1. Ru3 Si1 V1 in Cmcm: r2SCAN atomic volume 13.1 Å^3/atom
2. Ba1 Se1 Te1 in Cc: r²SCAN+rVV10 atomic volume 36.8 Å^3/atom
3. C$_{30}$H$_{34}$O$_{2}$ in P$\bar{1}$: r²SCAN+rVV10 atomic volume 8.4 Å^3/atom
4. LaRhH4 in Immm: r2SCAN atomic volume 11.0 Å^3/atom
5. La3 Pa1 Rb3 Se8 in R$\bar{3}$m: r²SCAN+rVV10 atomic volume 35.4 Å^3/atom
6. Mg2 Si2 Y1 in I4/mmm: r2SCAN atomic volume 20.1 Å^3/atom
7. CsLi2CeBr6 in R-3: r²SCAN+U atomic volume 38.2 Å^3/atom
8. Ga1 Ge2 La1 in P$\bar{3}$m1: r2SCAN atomic volume 23.2 Å^3/atom
9. Pd2 Sn3 in P6$_{3}$/mmc: r2SCAN atomic volume 21.5 Å^3/atom
10. Au6 Mg5 Y1 in P2/m: r2SCAN atomic volume 18.6 Å^3/atom
11. Ac1 La1 N2 in R$\bar{3}$m: r2SCAN atomic volume 19.9 Å^3/atom
12. B1 Fe1 Mg2 O5 in Pbam: r²SCAN+U atomic volume 9.5 Å^3/atom
13. C$_{4}$H$_{12}$Cl$_{2}$CoN$_{20}$ in P4nc: r²SCAN+rVV10 atomic volume 9.6 Å^3/atom [observed: volume 10.23 Å³/atom (153 K, diffraction)]
14. Cr2 Mn1 Nb1 O8 in Cmmm: r²SCAN+U atomic volume 10.1 Å^3/atom
15. CaHf3Zr2N6 in C2/m: r2SCAN atomic volume 12.1 Å^3/atom
16. Tl2Cu3Br8 in C2/m: r²SCAN+U+rVV10 atomic volume 26.9 Å^3/atom
17. Mn1 V10 in C2/m: r2SCAN atomic volume 13.2 Å^3/atom
18. Be1 Gd1 Rb1 S3 in Cmcm: r²SCAN+rVV10 atomic volume 24.6 Å^3/atom
19. Ag1 Co1 Pd2 in P4/mmm: r2SCAN atomic volume 14.7 Å^3/atom
20. PaUS4 in I41/amd: r2SCAN atomic volume 23.2 Å^3/atom
21. As1 Ce1 O4 in I4$_{1}$/amd: r²SCAN+U atomic volume 14.7 Å^3/atom [observed: As1 Ce1 O4 (P21/c): volume 13.64 Å³/atom (293 K, diffraction)]
22. CaAuGa3 in I4mm: r2SCAN atomic volume 19.8 Å^3/atom
23. ordered Sr$_{0.75}$Ca$_{0.25}$Rh$_{2}$ in R3m: r2SCAN atomic volume 18.6 Å^3/atom
24. Bi3 S1 Se3 in P2$_{1}$/m: r²SCAN+rVV10 atomic volume 28.4 Å^3/atom
25. Cr1 F6 Rb2 Sn1 in C2/m: r²SCAN+U atomic volume 17.6 Å^3/atom
26. Au1 Ni3 Y4 in Pmm2: r2SCAN atomic volume 21.0 Å^3/atom
27. Cl8 In2 K1 U1 in P2/m: r²SCAN+rVV10 atomic volume 32.0 Å^3/atom
28. Ta2SnB in P63/mmc: r2SCAN atomic volume 16.1 Å^3/atom
29. Ca1 I1 P1 Zn1 in R$\bar{3}$m: r²SCAN+rVV10 atomic volume 25.7 Å^3/atom
30. SrAgAuZn2 in Imm2: r2SCAN atomic volume 21.4 Å^3/atom
31. As1 Hf4 N2 Sn1 in P$\bar{6}$m2: r2SCAN atomic volume 16.0 Å^3/atom
32. Mg3 O14 P4 Sr1 in P2$_{1}$/c: r2SCAN atomic volume 11.5 Å^3/atom